DFT results

According to PET-OMAD-S (machine-learned potential), LaBiO2Br2 (P4mm) (remark: doubtful: it relaxed to a cell whose proportions differ from the given one's by over 8%) has a volume per atom of 22.5 Å3/atom.
According to r²SCAN, HgSnSe (P3m1) has a volume per atom of 29.0 Å3/atom.
At the BEEF-vdW level, PtAu2Hg (Cmm2) shows a volume per atom of 18.9 Å3/atom.
According to r²SCAN, AgRhO2 (P6_3/mmc) has a volume per atom of 12.8 Å3/atom.
At the rVV10 level, YCo2Ni2Sn (Cmmm) shows a volume per atom of 15.6 Å3/atom.
At the SevenNet-0 (machine-learned potential) level, Hf3C2N (P-3m1) shows a volume per atom of 12.3 Å3/atom.
At the HISS level, BaHgIn3 (I-4m2) shows a volume per atom of 29.3 Å3/atom.
According to HSE, ordered Mg0.25Cd0.5Hg0.25Te (P-42m) (at 1 GPa) has a volume per atom of 34.1 Å3/atom.
At the PET-OMAD-S (machine-learned potential) level, NbPd2 (Immm) shows a volume per atom of 15.3 Å3/atom.
According to PET-OMat-S (machine-learned potential), Hf3Zn2In (P4/mmm) (+0.5% uniaxial strain along [001]) has a volume per atom of 19.3 Å3/atom.
At the HSE level, CsCuSe (Cmcm) (+1.2% uniaxial strain along [100]) shows a volume per atom of 38.1 Å3/atom.
According to GGA-PBEsol, γ′-Ni3Al (Pm-3m) has a volume per atom of 10.9 Å3/atom.
According to vdW-DF-cx, Sr2ZnO3 (Immm) has a volume per atom of 14.8 Å3/atom.
According to BEEF-vdW, FeGa (Cmcm) (remark: not the ground state) has a volume per atom of 13.4 Å3/atom. In experiments on FeGa (R-3m), the volume is 13.33 Å³/atom (diffraction).
At the PET-MAD-S 1.6 (machine-learned potential) level, CdHg3Zn2Se6 (P3m1) shows a volume per atom of 27.2 Å3/atom.
According to r²SCAN, GaAl3BAs5 (R3m) (-1.5% biaxial strain in the (0001) plane) has a volume per atom of 20.6 Å3/atom.
According to GGA-PBEsol, Cu2InGaTe4 (I-4) has a volume per atom of 28.1 Å3/atom.
According to GGA-PBEsol, Pd3In (Pm-3m) (-0.75% biaxial strain in the (111) plane) has a volume per atom of 15.5 Å3/atom.
At the PET-OMAD-S (machine-learned potential) level, VWMoRu (F-43m) shows a volume per atom of 14.4 Å3/atom.
According to PET-MAD-S 1.6 (machine-learned potential), lithium carbonate (Li2CO3) (P6_3/mcm) has a volume per atom of 8.0 Å3/atom. Experimentally, Li2CO3 (C2/c) has a volume of 9.74 Å³/atom (diffraction).
At the PBEsol+D3(BJ) level, wurtzite zinc selenide (-4.5% biaxial strain in the (10-10) plane) shows a volume per atom of 20.6 Å3/atom. Measurements on unstrained ZnSe (P63mc) find a volume of 22.39 Å³/atom (diffraction).
At the r2SCAN+SOC level, Pt3Zn (Fmmm) shows a volume per atom of 14.9 Å3/atom. In experiments on Pt3Zn (Pm-3m), the volume is 14.75 Å³/atom (diffraction).
At the BEEF-vdW level, Ti6ZnGa (Pm-3) shows a volume per atom of 16.2 Å3/atom.
At the PBE0 level, NaAlAsH (P6_3mc) shows a volume per atom of 18.7 Å3/atom.
According to AM05, ordered Ga0.25Al0.75P0.75Sb0.25 (Pmm2) has a volume per atom of 22.4 Å3/atom.
At the SG4 level, AcLaTl2Se4 (P2/m) shows a volume per atom of 31.8 Å3/atom.
According to r2SCAN-L, NiGa2Al6 (P-62m) has a volume per atom of 15.8 Å3/atom.
At the PET-OMat-S (machine-learned potential) level, Zr3Ni2Ga (P4/mmm) shows a volume per atom of 17.3 Å3/atom.
At the r2SCAN+rVV10 level, CaInAlCl6 (P312) shows a volume per atom of 28.3 Å3/atom.
According to PET-OMAD-S+D3(BJ) (machine-learned potential), BBr3 (P63/m) (at 1 GPa) has a volume per atom of 25.4 Å3/atom. As measured, BBr3 (P63/m) at ambient pressure has a volume of 30.65 Å³/atom (diffraction).
At the r²SCAN level, LaRhSiN (P4/nmm) shows a volume per atom of 16.4 Å3/atom.
According to rVV10, Ca2In2S5 (P-3m1) (-0.8% biaxial strain in the (0001) plane) has a volume per atom of 25.4 Å3/atom.